Simulation summary

r²SCAN predicts that Ni2SiAs (Pmn21, No. 31) (on the lattice of Ni2GaAs) (remark: doubtful) has a Fermi-level density of states of 0.398 states/eV per atom. MACE-MPA-0 (machine-learned potential) gives GaAlN2 (P3m1) (-1.5% uniaxial strain along [1-100], other dimensions held) (remark: without LO-TO splitting) an ω_max(Γ) of 709 1/cm. GGA-PBE predicts that an isolated sheet of WMoS2Se2 (+1.6% biaxial strain in its plane) has a mean nearest-neighbour (NN) spacing of 2.465 angstrom, a thickness t measured between outermost atomic centres of 3.414 angstrom, a shortest Se nearest-neighbour distance of 2.547 angstrom and a largest Se–ligand distance in the first coordination shell of 2.575 angstrom. GGA-PBEsol predicts that In2B5P7 (R3m, No. 160) has a volume of 15 Å3/atom. MACE-MPA-0 (machine-learned potential) gives lithium indium oxide (Pna21, No. 33) (at 4 GPa) a volume of 13 Å3/atom. MACE-MPA-0 (machine-learned potential) gives TlGeBrI2 (Cm) a heat of formation of -0.7 eV/atom. AM05 gives In2ScAlN4 (Cm, No. 8) a harmonic mean of the directional hole effective masses of 1.394 m₀. SevenNet-l3i5 (machine-learned potential) gives NiCoB2 (P21/m) a K0 of 296 GPa. PET-OMAD-S (machine-learned potential) predicts that ordered Ta0.5Nb0.5P (Imm2, No. 44) (+3% biaxial strain in the (001) plane) has a volume of 16 Å3/atom. PET-OMat-S+D3(BJ) (machine-learned potential) predicts that 2H-SnS2 (P-3m1) (-3.6% biaxial strain in the (0001) plane, other dimensions held) has an E_strained − E_unstrained of 34.27 meV/atom and an average in-plane stress (tensile positive) of -7.187 GPa. GGA-PBE gives an isolated sheet of ordered Hf0.5Zr0.5S2 (+1.5% biaxial strain in its plane) an electron affinity χ of 5.2 eV. Experiment gives CaGa2 (P63/mmc) a formation enthalpy of -116 kJ/mol, or -0.402 eV per atom (give or take 0.05, at 298 K, by liquid-gallium solution calorimetry). DFT-LDA predicts that AlB2-type CaGa2 (P6/mmm, No. 191) (remark: doubtful: it relaxed to a cell whose proportions differ from the given one's by over 8%) has a heat of formation of -0.5 eV/atom. GGA-PBEsol predicts that Co4ZnPb (P-6m2, No. 187) has a density of states N(E) averaged over approximately EF ± 0.2 eV of 1.613 states/eV per atom, an electron spin polarization in an energy window around EF of -68.19 % and a largest atomic spin magnetic moment of 1.634 μ_B. PET-OMat-S (machine-learned potential) predicts that In3CuSn (Cm, No. 8) has a K0 of 48 GPa. r²SCAN predicts that calcite-type strontium carbonate (R-3c, No. 167) (+1.5% uniaxial strain along [1-100]) has a conduction-band effective mass of 0.68 m₀. GGA-PBE predicts that ordered Cd0.6Zn0.4O (R-3m, No. 166) (-1% uniaxial strain along [0001]) has a volume of 12 Å3/atom. PBE+D3(BJ) predicts that NbWSSe3 (P3m1, No. 156) (+3% biaxial strain in the (0001) plane) has a volume of 21 Å3/atom. PET-OMAD-S (machine-learned potential) gives CaGa2Se4 (I-4) a K0 of 27 GPa. GFN1-xTB (tight binding) predicts that ordered Si0.5Sn0.5 (R-3m, No. 166) (remark: without LO-TO splitting) has an ω_max(Γ) of 482 1/cm. GGA-PBE predicts that HfNb4N5 (I4/mmm) (at 12 GPa) has a density of states N(E) averaged over approximately EF ± 0.2 eV of 0.365 states/eV per atom. MACE-MPA-0 (machine-learned potential) predicts that ordered In0.25Ga0.75N (P3m1, No. 156) (-1.6% uniaxial strain along [0001]) has an E_strained − E_unstrained of 2.935 meV/atom and a uniaxial tensile stress (negative in compression) of -4.604 GPa. GGA-PBEsol gives TiTaGeSi3 (C2, No. 5) (at 4.5 GPa) a volume of 14 Å3/atom. GGA-PBE predicts that PtIn2 (I4/mcm, No. 140) has a c33 of 175.2 GPa, a c44 of 23.74 GPa, a Poisson's ratio (Voigt–Reuss–Hill average) of 0.340, a longitudinal sound velocity vl (polycrystalline) of 3.469 km/s, an aggregate shear-wave velocity VS of 1.709 km/s and a Debye temperature from elastic wave velocities of 206.6 K. GGA-PBE predicts that YGa3N4 (Pmmm) (on the lattice of YIn3N4) (remark: doubtful) has a density of states N(E) averaged over approximately EF ± 0.2 eV of 0.140 states/eV per atom. Experimentally, CdCl2 (R-3m) has a band gap of 6.4 eV (single crystal, near-normal-incidence reflectance). HSE06@PBE predicts that cadmium chloride (P-3m1, No. 164) has a computed VBM–CBM gap of 4.8 eV. GGA-PBEsol gives TlScS2 (P63/mmc) (+2% biaxial strain in the (0001) plane) a lowest optical-branch frequency at the BZ center (negative for an imaginary mode) of 34.70 1/cm, an average high-frequency dielectric constant of 9.066 and a static refractive index n(0) averaged over directions of 3.011. r²SCAN predicts that PbSrTi2O6 (Amm2, No. 38) (on the lattice of BaSrTi2O6) (remark: without LO-TO splitting) has an ω_max(Γ) of 701 1/cm. PBE+D3(BJ) gives W2ZrS6 (P3m1, No. 156) (-0.5% biaxial strain in the (0001) plane) (remark: doubtful) a density of states N(E) averaged over approximately EF ± 0.2 eV of 0.137 states/eV per atom. HSE gives ordered GeS0.5Te0.5 (Pm, No. 6) (+0.8% biaxial strain in the (001) plane) a computed VBM–CBM gap of 0.4 eV. MACE-MPA-0 (machine-learned potential) predicts that WMo4C5 (Amm2) (+1.6% biaxial strain in the (001) plane, other dimensions held) has an E_strained − E_unstrained of 15.32 meV/atom and an average in-plane stress (tensile positive) of 14.52 GPa. PBEsol+D3(BJ) gives Cd3MgS2Se2 (Cmm2, No. 35) a computed Eg^dir of 1.152 eV. PBE+D3(BJ) predicts that Ga2AlAs3 (P-4m2, No. 115) has a harmonic mean of the directional hole effective masses of 0.128 m₀.